DFT results

* L10 FeNi, -1% uniaxial strain along [110]: r²SCAN density of states within about 0.2 eV of the Fermi level 0.593 states/eV per atom, mean Fermi velocity 5.259 10⁵ m/s, spin polarisation near the Fermi level -55.09 %, largest spin moment on one atom 2.942 μB, energy relative to the unstrained cell 0.180 meV/atom, uniaxial stress, positive in tension -0.753 GPa; vs expt.: unstrained Fe0.5Ni0.5 (alloy, Fm-3m): ordered moment 2.54 μB (single crystal, for Fe, 300 K, disordered, neutron scattering)
* Hf₂N (#136), at 4 GPa: LAK density of states within about 0.2 eV of the Fermi level 0.381 states/eV per atom
* WPtS₄ (#10): rVV10 density of states within about 0.2 eV of the Fermi level 0.481 states/eV per atom
* PbSiSe₃ (#160): DFT-LDA density of states within about 0.2 eV of the Fermi level 0.247 states/eV per atom
* GaAl (#164): r²SCAN density of states within about 0.2 eV of the Fermi level 0.377 states/eV per atom
* TiGe (#194): DFT-LDA density of states within about 0.2 eV of the Fermi level 0.297 states/eV per atom, mean Fermi velocity 3.019 10⁵ m/s
* ZrRuN₂ (#187), on the lattice of ZrTiN2: TPSS density of states within about 0.2 eV of the Fermi level 0.655 states/eV per atom
* Na₂TiCrO₆ (#123): WC density of states within about 0.2 eV of the Fermi level 0.244 states/eV per atom
* CaCu₂P₂ (#139): GGA-PBE density of states within about 0.2 eV of the Fermi level 0.327 states/eV per atom
* Ta₂B (#140): LAK density of states within about 0.2 eV of the Fermi level 0.410 states/eV per atom
* BaIn₂Al₂ (#44), +2.4% biaxial strain in the (001) plane: r2SCAN+D3(BJ) density of states within about 0.2 eV of the Fermi level 0.291 states/eV per atom
* Fe₂CoPt (#47): GGA-PBEsol density of states within about 0.2 eV of the Fermi level 1.088 states/eV per atom, mean Fermi velocity 2.867 10⁵ m/s, spin polarisation near the Fermi level -52.44 %, largest spin moment on one atom 2.655 μB
* Mn₂Sb (#129), spins alternating (110) planes: GGA-PBE density of states within about 0.2 eV of the Fermi level 0.681 states/eV per atom, spin polarisation near the Fermi level 18.79 %, largest spin moment on one atom 3.711 μB; vs expt.: Mn2Sb (P4/nmm): ordered moment 3.87 μB (single crystal, for Mn, single-crystal neutron diffraction extrapolated to 0 K)
* ZrTiGe₂ (#187): DFT-LDA density of states within about 0.2 eV of the Fermi level 0.205 states/eV per atom, mean Fermi velocity 3.910 10⁵ m/s
* AgCuAl₂ (#156): PBE+D3 density of states within about 0.2 eV of the Fermi level 0.268 states/eV per atom, mean Fermi velocity 8.641 10⁵ m/s
* GeSi₇ (#146), -1.5% biaxial strain in the (0001) plane, other dimensions held: GGA-PBE (remark: doubtful) density of states within about 0.2 eV of the Fermi level 0.117 states/eV per atom